formula, symmetry, system, functional, remark, result, experiment
In5Al2N7, C2, +0.8% biaxial strain in the (001) plane, DFT-PBEsol, -, effective mass of electrons 0.08 m_e, -
GeSi2O6, C2, -1% uniaxial strain along [001], rigid-ion Morse (force field), -, strain energy Es 0.326 meV atom⁻¹; σ_uniaxial (tensile > 0) -0.742 GPa, -
ZrTi₃Si₃Ge, No. 6, +2.4% equibiaxial strain in (001), DFT-r2SCAN, -, longest Zr–neighbour distance in the first coordination sphere 2.939 Å; strain perpendicular to the (001) plane -1.939 %, -
InAl₂AsSb₂, No. 156, -, AM05, -, mean atomic volume 29 Å³/atom, -
Y₄PN₃, No. 221, -, optB88-vdW, -, mean atomic volume 17 Å³/atom, -
zinc-blende gallium phosphide, No. 216, -, MACE-MPA-0 (machine-learned potential), without LO-TO splitting, highest phonon wavenumber at q = 0 (without LO–TO splitting) 331 1/cm, "highest zone-centre phonon = 367.3 cm⁻¹ (zinc blende, 300 K, Raman scattering)"
AuAl, No. 227, -, SCAN, -, mean atomic volume 16 Å³/atom, -
LaYAl₂O₆, No. 121, at p = 1.5 GPa, DFT-PBEsol, -, direction-averaged hole mass mh (harmonic mean) 1.052 m_e, -